Calculated properties

compound; symmetry; case; functional; remark; formation energy [eV per atom]; experiment
ordered Hf0.5Zr0.5Ir2; F-43m, #216; -; DFT (PBEsol); -; -0.66; -
InGa2AsSb2; Cm; -; DFT (LDA); doubtful: it includes the strain energy of another functional's geometry; -0.15; -
LiSrAs; Pnma, #62; -; DFT (LDA); doubtful: it includes the strain energy of another functional's geometry; -1.09; -
NiZnAs; P4/nmm, #129; -; SevenNet-l3i5 (machine-learned potential); -; -0.22; -
Pt7Cu4; P-1, #2; -; rMS-RPBEl; doubtful: it includes the strain energy of another functional's geometry; -0.12; -
Hf4C2AsTe; P-6m2, #187; -; SevenNet-l3i5 (machine-learned potential); -; -0.94; -
InGaSSe; Pmn21, #31; -; SCAN; doubtful: it includes the strain energy of another functional's geometry; -0.57; -
YTaO4; I41md; -; SevenNet-0 (machine-learned potential); -; -3.21; YTaO4 (M' monoclinic, P2/c): formation enthalpy -2067 kJ/mol (powder, 298 K, oxide melt solution calorimetry with literature oxide enthalpies)
Rb2BaSn2Se4; C2/m; -; SevenNet-l3i5 (machine-learned potential); -; -1.06; -
CaCuPtGe2; I-4m2, #119; -; hybrid DFT (HSE06); doubtful: it includes the strain energy of another functional's geometry; -0.61; -
Rb2NbO3F; I4mm, #107; -; DFT (r2SCAN); -; -2.79; -
Mg2GeSe4; Fd-3m; -; DFT (PBEsol); -; -0.72; -
Na2Li3SbO5; Cm; -; DFT (PBEsol); -; -1.76; -
PtNiGa; C2/m; -; optPBE-vdW; doubtful: it includes the strain energy of another functional's geometry; -0.43; -
PdAuSb2; P-3m1, #164; -; r2SCAN+SOC; -; -0.23; -
BaPtZn3; Cmc21; -; PET-OMAD-S (machine-learned potential); -; -0.37; -
Hf2WTiO8; Cmm2, #35; -; DFT (r2SCAN); -; -3.15; -
BaSrSnTiO6; F-43m, #216; -; DFT (LDA); -; -3.04; -
Sr3TaN3; Cmcm, #63; -; LAK; doubtful: it includes the strain energy of another functional's geometry; -1.10; -
ScPo; P63/mmc, #194; -; BEEF-vdW; doubtful: it includes the strain energy of another functional's geometry; -0.61; -
IrO2; Pa-3; -; DFT (LDA); doubtful: it includes the strain energy of another functional's geometry; -1.21; IrO2 (P42/mnm): formation enthalpy -242 kJ/mol
NiNb2S6; C2/m, #12; sheet, 1L; rVV10; -; -0.86; -
Nb8B4Sn2SeS; Imm2; -; SevenNet-l3i5 (machine-learned potential); -; -0.58; -
Ti4RhCo; P4/mmm; -; DFT (PBEsol); -; -0.47; -